Computed values

| Formula | Symmetry | System | Method | Remark | Result | experimental value |
|---|---|---|---|---|---|---|
| (10-10)-oriented trigonal potassium bismuth sulfide surface | P-3m1, No. 164 | 10.5 Å slab | hybrid DFT (HSE06) | - | computed bandgap 2.24 eV | bulk KBiS2 (R-3m): band gap 1.55 eV (powder, diffuse reflectance) |
| (110)-oriented tetragonal ordered MgS<sub>0.5</sub>Te<sub>0.5</sub> surface | I-42d, No. 122 | 6.4 Å slab | HISS | - | computed bandgap 3.65 eV | - |
| orthorhombic Pt-Ag-Cu compound PtAg<sub>2</sub>Cu<sub>3</sub> | Pmmm, No. 47 | Zn-on-Ag substitution, 1 out of 12 | hybrid DFT (HSE06) | - | average DOS within approximately ±0.4 eV of the Fermi level 0.244 states/eV per atom | - |
| rhombohedral tantalum disulfide | R-3m, No. 166 | Mg-on-Ta substitution, 1 out of 8 | hybrid DFT (HSE06) | doubtful: it includes the strain energy of another functional's geometry | substitution energy E<sub>sub</sub> 0.49 eV | - |
| monoclinic indium gallium aluminum antimonide (In<sub>4</sub>GaAlSb<sub>6</sub>) | C2, No. 5 | - | r2SCAN+rVV10+SOC | - | average DOS within approximately ±0.4 eV of the Fermi level 0.376 states/eV per atom | - |
| orthorhombic Ca-Ga-Al compound CaGa<sub>2</sub>Al | Pnma, No. 62 | - | DFT (PBEsol) | - | bulk modulus K 57 GPa | - |
| triclinic GaAl<sub>7</sub>P<sub>4</sub>As<sub>4</sub> | P1, No. 1 | neutral Al monovacancy (site 6 of 7), 32-atom supercell | hybrid DFT (HSE06) | doubtful: the moment doesn't fit the electron count, so bands are partly filled on this k-mesh | computed largest gap near E<sub>F</sub> 1.018 eV; computed HOMO-LUMO gap 0.000 eV; total spin moment per cell 2 μB; largest atomic spin magnetic moment 0.422 μB | - |
| hexagonal strontium gold indium germanide (Sr<sub>3</sub>AuIn<sub>3</sub>Ge<sub>2</sub>) | P-62m, No. 189 | (10-10) surface plane, 19.6 Å slab | hybrid DFT (HSE06) | - | computed bandgap 0.00 eV | - |
| orthorhombic Co-Pd-Pt-Ni compound CoPdPt<sub>3</sub>Ni<sub>4</sub> | Fmm2, No. 42 | - | PET-OMat-S (machine-learned potential) | - | bulk modulus K 193 GPa | - |
| NiGeO3 | R-3 | (0001) surface, 18.2 Å film | HISS | - | valence band maximum below the vacuum level 6.98 eV | - |
| trigonal TaSeTe | P3m1, No. 156 | 2D slab, 4 ML | rVV10 | doubtful | electron work function 4.86 eV | - |
| orthorhombic ordered TaW<sub>1.5</sub>Mo<sub>1.5</sub> | Pmm2, No. 25 | neutral O in an interstitial position, 32-atom cell, μ<sub>i</sub> = μ<sub>i</sub>(pure element) | DFT (PBEsol) | - | E<sub>form</sub> -0.71 eV | - |
| TaSn2 | I4/mcm | Ga substituting for Sn, 1 in 16 | r2SCAN+SOC | doubtful: it includes the strain energy of another functional's geometry | substitution energy E<sub>sub</sub> -0.09 eV | - |
| tetragonal yttrium palladium arsenide (YPdAs) | P4/nmm, No. 129 | - | hybrid DFT (HSE06) | - | average DOS within approximately ±0.4 eV of the Fermi level 0.056 states/eV per atom | - |
| tetragonal titanium iron cobalt antimonide (Ti<sub>2</sub>FeCoSb<sub>2</sub>) | P-4m2, No. 115 | - | PBEsol+DMFT | - | maximum long-time d-shell magnetic moment in the paramagnetic phase 0.763 μB; max. instantaneous d moment 1.789 μB | - |
| PdPtGe | P4/nmm | (100) surface, 3.8 Å film | PET-OMAD-S (machine-learned potential) | - | surface energy σ 1.37 J/m² | - |
| orthorhombic lead dioxide | Pnma, No. 62 | Sn-on-Pb substitution, 1 out of 8 | DFT (r2SCAN) | - | a 8.062 Å; unit-cell parameter b 3.488 Å; length of lattice vector c 5.596 Å; ⟨d⟩ from the doped site to its 7 NNs 2.169 Å; relative variation of the volume per atom -1.607 % | - |
| tetragonal magnesium rhodium cobalt boride (Mg<sub>2</sub>Rh<sub>5</sub>CoB<sub>2</sub>) | P4/mbm, No. 127 | Zn-on-Mg substitution, 1 out of 8 | r2SCAN+rVV10 | - | average DOS within approximately ±0.4 eV of the Fermi level 0.406 states/eV per atom; spin polarization near E<sub>F</sub> -22.48 %; total spin moment per cell 12.45 μB; largest atomic spin magnetic moment 2.320 μB | - |
| monoclinic La<sub>4</sub>GePTe<sub>2</sub> | P2/m, No. 10 | S-on-P substitution, 1 out of 4 | DFT (r2SCAN) | - | substitution energy E<sub>sub</sub> -1.09 eV | - |
| Sr-Mg compound Sr<sub>5</sub>Mg | - | slab cut parallel to the (10-10) plane, ~12 Å thick ({11-20} of the parent hexagonal lattice) | v2-sregTM | - | computed bandgap 0.00 eV | - |
| (010)-oriented monoclinic In<sub>3</sub>Ga<sub>2</sub>PAs<sub>4</sub> surface | Cm, No. 8 | 6.2 Å slab | DFT-LDA | - | valence band maximum below the vacuum level 5.22 eV | - |
| Au2Cu3InSn6 | R-3 | (11-20) surface, 11.2 Å film | r2SCAN+SOC | - | average DOS within approximately ±0.2 eV of the Fermi level 0.323 states/eV per atom | - |
| (010)-oriented orthorhombic Ti-Nb-Ni compound TiNbNi surface | Ima2, No. 46 | 9.1 Å slab | DFT (PBEsol) | - | surface energy σ 2.53 J/m² | - |
| hexagonal thallium(I) phosphate | P6<sub>3</sub>, No. 173 | - | hybrid DFT (HSE06) | - | a 8.808 Å; length of lattice vector c 5.132 Å; density ρ 6.821 g cm⁻³; mean nearest-neighbour distance 1.907 Å; average distance between P and its 4 nearest neighbours 1.544 Å | a = 8.355, c = 5.112 Å (hexagonal) |
| In4GaAsSb4 | R3m | neutral As interstitial, 30-atom cell | DFT (r2SCAN) | - | max. displacement of host atoms 1.650 Å | - |
| trigonal hafnium iridium antimonide (Hf<sub>6</sub>IrSb<sub>2</sub>) | P31m, No. 157 | Pb-on-Sb substitution, 1 out of 6 | DFT (PBEsol) | - | substitution energy E<sub>sub</sub> 1.38 eV | - |
| LaAuS2 | Pmma | - | DFT (PBEsol) | - | V/N 24.3 Å³/atom | - |
| orthorhombic strontium palladium nickel arsenide (Sr<sub>2</sub>PdNiAs<sub>4</sub>) | Amm2, No. 38 | - | DFT (PBEsol) | - | formation energy from the elements -0.79 eV atom⁻¹ | - |
| (010)-oriented monoclinic Na-Mg-Sn compound Na<sub>6</sub>MgSn<sub>2</sub> surface | C2/m, No. 12 | 10.9 Å slab | DFT-LDA | doubtful: it includes the strain energy of another functional's geometry | surface energy σ 0.39 J/m² | - |
| LaPtInGa2 | P4/nmm | (100) surface, 8.8 Å film | optB86b-vdW | - | average DOS within approximately ±0.2 eV of the Fermi level 0.628 states/eV per atom | - |
| EuPdGe3 | I4mm | (100) surface, 4.4 Å film | DFT (PBEsol) | - | surface energy σ 0.93 J/m² | - |
| (110)-oriented tetragonal Zr-Ta-Nb compound ZrTa<sub>2</sub>Nb<sub>3</sub> surface | P4/mmm, No. 123 | 4.7 Å slab | HSEsol | - | electron work function 4.51 eV | - |